Sc₂Se₃ (Pnma, #62)
functional: BLYP
calculated direct band gap: 0.350 eV
measured: Sc2Se3 (Fddd): band gap 2.13 eV

NaCl-type AgCl
functional: PBE+rVV10L
calculated direct band gap: 2.936 eV
measured: smallest direct gap 5.1 eV (roughly, at an unstated temperature, from the absorption edge)

orthorhombic tridymite (O₂Si) (C222₁, #20), uniaxial ε_[010] = +3%, ε⊥ = 0
functional: HSE06@PBE
calculated direct band gap: 7.330 eV
measured: unstrained O2Si (P42/mnm): optical gap 8.75 eV (single crystal, 290 K, optical absorption threshold)

InO₄Ta (P-4m2, #115)
functional: DFT-PBEsol
calculated direct band gap: 3.053 eV

Cs₂S (Fm-3m, #225)
functional: RPBE
calculated direct band gap: 2.710 eV

SbScSe₂Te (R3m, #160)
functional: PBE+D3(BJ)
calculated direct band gap: 0.625 eV

Bi₂S₃Sb₂Te₃ (Cm, #8), (010) in-plane biaxial strain of -2%
functional: DFT (LDA)
calculated direct band gap: 0.199 eV

cubic perovskite CsF₃Pb
functional: HSE06@PBE
calculated direct band gap: 3.663 eV

rhodochrosite (CMnO₃) (R-3c, #167), +1% axial strain in the [11-20] direction
functional: DFT-PBE
calculated direct band gap: 2.211 eV

antifluorite Na₂Te
functional: hybrid DFT (HSE06)
calculated direct band gap: 2.800 eV

AlSb (F-43m, #216), 1.5 GPa
functional: DFT-PBEsol
calculated direct band gap: 1.677 eV
measured: AlSb (zincblende, F-43m) at ambient pressure: smallest direct gap 2.2 eV (300 K)

Ag₂S (Cmcm, #63), (001) in-plane biaxial strain of -1%
functional: hybrid DFT (HSE06)
calculated direct band gap: 2.231 eV
measured: unstrained Ag2S (α, acanthite, P21/c): band gap 0.9 eV (300 K, direct)